Calculated properties

[PBE+U] Sr4IrCrO8 in Cmmm: maximum atom-resolved spin moment = 2.750 μ_B
[r2SCAN+rVV10] Ga5P2As2Sb in I-4m2: effective mass of electrons = 0.09 m_e
[DFT-PBE] ordered Sn0.5Si0.5O2 in F222, -3% biaxial (001) strain at constant perpendicular cell length: effective mass of electrons = 0.60 m_e
[CHGNet 0.3.0 (machine-learned potential)] SiO2 in C2221: V/N = 16 A^3/atom [measured: volume = 15.08 Å³/atom (diffraction)]
[MEAM (force field)] Pt5Ni3 in Cmm2, +2% biaxial (100) strain at constant perpendicular cell length: E_strained − E_unstrained = 16.96 meV atom⁻¹, direction-averaged in-plane stress σip (positive for tension) = 9.411 GPa
[DFT-PBEsol] TaGeSi in I4mm, at the lattice parameters of MoGeSi: mean density of states in a window of roughly ±0.2 eV centred on EF = 0.266 states/eV per atom, mean Fermi velocity ⟨vF⟩ = 7.973 10⁵ m/s
[LAK] ordered Mg0.5Zn0.5S0.75Se0.25 in P1, P1 ordering, 50% unlike pairs (remark: doubtful: it includes the strain energy of another functional's geometry): enthalpy of formation = -1.3 eV atom⁻¹
[HSE03] ScY2AlO6 in R3: calculated Eg = 6.0 eV
[DFT-PBE] BiMnO3 in R3 (remark: not the ground state): maximum atom-resolved spin moment = 4.105 μ_B [measured: BiMnO3 (monoclinic perovskite, C2): ordered moment = 3.2 μB (for Mn, 20 K, neutron powder diffraction)]
[DFT-r2SCAN] La2AlNiO6 in P4/mmm, +1% biaxial (001) strain at constant perpendicular cell length: magnetic moment = 0.1 μ_B/atom
[DFT-r2SCAN] α-AgSbS2 in C2/c: shortest Ag–neighbor distance in the first coordination shell = 2.389 Å, d_max from Ag to its first coordination shell = 2.633 Å
[SCAN] Ba2YCu3O8 in P4/mmm, -3% biaxial strain in the (001) plane (remark: doubtful): mean density of states in a window of roughly ±0.4 eV centred on EF = 0.402 states/eV per atom
[PBE+U] SrCr3O6 in C2/m: calculated E_CBM − E_VBM over the mesh k-points only (may exceed the true Eg, taken as 0 if below 0.1 eV) = 0.00 eV
[DFT-PBE] MgZn5O6 in Cm, -3% uniaxial strain along [100]: calculated Eg = 1.2 eV
[DFT-PBE] YSc2InN4 in R3m: V/N = 13 A^3/atom
[DFT-HSE06] GeTiO3 in P4mm: calculated min. direct gap = 4.026 eV
[GFN1-xTB (tight binding)] GaAl3PAs3 in Cm, +1.6% uniaxial strain along [010], other dimensions held: E_strained − E_unstrained = 1.930 meV atom⁻¹, longitudinal stress in uniaxial tension (+) or compression (−) = 1.732 GPa
[MACE-MPA-0 (machine-learned potential)] ordered HgSe0.5Te0.5 in P-4m2: V/N = 34 A^3/atom
[rev-vdW-DF2] Ti2TaMoSe8 in Pmm2, +1.2% biaxial strain in the (010) plane: lattice parameter a = 3.467 Å, unit-cell parameter b = 12.63 Å, cell parameter along the c axis = 6.014 Å, density = 6.333 g/cc, mean NN distance = 2.576 Å, shortest Se–neighbor distance in the first coordination shell = 2.573 Å
[DFT-PBE] Mg4Zn3O7 in R3m, pressurized to 2 GPa: lattice parameter a = 3.021 Å, cell parameter along the c axis = 51.70 Å, density = 4.942 g/cc, mean NN distance = 2.125 Å, shortest O–neighbor distance in the first coordination shell = 2.109 Å, d_max from O to its first coordination shell = 2.161 Å
[DFT-PBE] TaO2F in P4/mmm, -3.6% axial strain along [001] at fixed cross-section: mean NN distance = 1.953 Å, shortest F–neighbor distance in the first coordination shell = 1.980 Å, d_max from F to its first coordination shell = 1.980 Å
[PET-OMat-S (machine-learned potential)] Cs5Sr2Bi3 in I4/mmm: bulk modulus K = 12 GPa
[DFT-PBE] ordered Cs0.5Na0.5F in R-3m, ε_biax = +1% in the (0001) plane: lowest zone-centre optic mode frequency (negative when imaginary) = 65.57 1/cm, average ε∞ = 2.222, directionally averaged long-wavelength refractive index = 1.491, Δn (ne − no) = -0.027
[MACE-MPA-0+D3(BJ) (machine-learned potential)] MgPbZnS3 in Imm2: enthalpy of formation = -0.8 eV atom⁻¹
[DFT (LDA)] FePTe3, sheet, +4% uniaxial strain in its plane, at right angles to a shortest lattice vector: mean NN distance = 2.434 Å, thickness between the outermost atoms = 2.918 Å, shortest P–neighbor distance in the first coordination shell = 2.150 Å, d_max from P to its first coordination shell = 2.150 Å, resulting in-plane strain in the transverse direction = -1.363 %
[vdW-DF] AlB2-type CaSi2 in P6/mmm: mean density of states in a window of roughly ±0.2 eV centred on EF = 0.542 states/eV per atom, mean Fermi velocity ⟨vF⟩ = 6.671 10⁵ m/s, total energy with respect to the R-3m structure = 126.4 meV atom⁻¹
[DFT-PBEsol] Pd3Au3Sn2 in Pmm2, ε_biax = -0.8% in the (001) plane: V/N = 17 A^3/atom
[r2SCAN+rVV10] ZrNbSi2 in Pmmm: mean density of states in a window of roughly ±0.2 eV centred on EF = 0.520 states/eV per atom, mean Fermi velocity ⟨vF⟩ = 5.596 10⁵ m/s
[DFT-PBE] spinel MgV2O4 in Fd-3m (remark: not the ground state): magnetic moment = 0.6 μ_B/atom
[DFT-PBE] Y2Te3, sheet: calculated Eg = 1.2 eV
[DFT-PBE] GeC7 in P-43m, -1% biaxial strain in the (001) plane: harmonic mean of the directional hole effective masses = 0.344 m_e, E_strained − E_unstrained = 4.254 meV atom⁻¹, direction-averaged in-plane stress σip (positive for tension) = -7.842 GPa
[DFT-PBEsol] FePt3B4 in Pm, at the lattice parameters of FeNi3B4: mean NN distance = 1.900 Å, mean bond length between the Pt site and its 7 nearest neighbours = 2.170 Å